DFT results

B2 BePd (Pm-3m) by PET-OMat-S (machine-learned potential) => atomic volume 11.3 Å3/atom [observed: volume 11.13 Å³/atom (diffraction)]